DFT results

At the HSE06 level, VNbO$_{4}$ (space group Cmm2) shows an ion-clamped dielectric constant of 5.55, a RI of 2.36, a n$_{max}$ − n$_{min}$ of 0.373, a below-gap reflectance of 0.163 and an electronic polarisability of 9.62 Å³ per formula unit.
At the r2SCAN+U level, AlFeAg$_{2}$O$_{4}$ (space group P-3m1) (temp. 300 K) shows a frequency at 50% cumulative lattice thermal conductivity for 100 nm grains of 126 cm-1 and a frequency at 90% cumulative lattice thermal conductivity for 100 nm grains of 332 cm-1.
According to r2SCAN, BiScO$_{3}$ (bismuth scandium oxide) (space group R3m) has an electron–LO-phonon coupling constant α$_{e}$ of 1.47, a polaron binding energy for electrons of 101 meV, an effective mass of the electron polaron of 0.67 m_0, a Fröhlich electron-phonon coupling parameter for holes of 2.71, a hole-polaron binding energy E$_{b}$ of 189 meV and a polaron effective mass m$_{p}$* (holes) of 3.0 m_0.
According to r2SCAN+SOC, n-type conduction in V$_{3}$LaO$_{9}$ (space group P2$_{1}$/m) has a max. power factor/τ (T = 300 K) of 14 ×10¹⁰ W/(m K² s), a max. power factor/τ (T = 600 K) of 20 ×10¹⁰ W/(m K² s) and a max. power factor/τ (T = 900 K) of 20 ×10¹⁰ W/(m K² s).
According to r2SCAN, CuGaSeS (space group I212121) (remark: signs depend on the cell's orientation) has a piezoelectric stress coefficient e$_{14}$ of 0.03 C/m2, a piezoelectric stress coefficient e$_{25}$ of 0.00 C/m2 and a piezoelectric stress coefficient e$_{36}$ of 0.03 C/m2.
According to r2SCAN+U, MnNa$_{6}$Cl$_{8}$ (space group Fm-3m) has a volume per atom of 23 A^3/atom. In the lab, MnNa6Cl8 (Fm-3m) shows a volume of 23.59 Å³/atom (diffraction).
At the r2SCAN+SOC level, NbO2 (space group I41/a) (remark: The undoped crystal's own electrons and holes change the coefficient by 10 μV/K or more up to 10¹⁹ per cm³ at 600 K and up to 10²⁰ at 900 K, and the second set's often at heavier doping and lower temperature too. Those values, of which some even have their sign reversed, hang on the gap, and on giving electrons and holes the same relaxation time. r2SCAN usually makes a gap too narrow. HSE06 gives these bands a gap of 1.27 eV) shows an intrinsic a-axis conductivity normalised by the relaxation time τ at 300 K of 0.00038 ×10¹⁸ per Ω m s, an intrinsic a-axis conductivity normalised by the relaxation time τ at 600 K of 0.14 ×10¹⁸ per Ω m s, an intrinsic a-axis conductivity normalised by the relaxation time τ at 900 K of 1.2 ×10¹⁸ per Ω m s, an intrinsic electrical conductivity in the c direction divided by the relaxation time at 300 K of 0.00031 ×10¹⁸ per Ω m s, an intrinsic electrical conductivity in the c direction divided by the relaxation time at 600 K of 0.10 ×10¹⁸ per Ω m s and an intrinsic electrical conductivity in the c direction divided by the relaxation time at 900 K of 0.88 ×10¹⁸ per Ω m s.
At the HSE06+SOC level, free holes in Ge$_{2}$OF$_{4}$ (space group Cc) (remark: The holes are so heavy that they may hop rather than move in bands, which the calculation assumes) shows a max. power factor/τ (T = 300 K) of 5.7 ×10¹⁰ W/(m K² s), a max. power factor/τ (T = 600 K) of 11 ×10¹⁰ W/(m K² s) and a max. power factor/τ (T = 900 K) of 13 ×10¹⁰ W/(m K² s).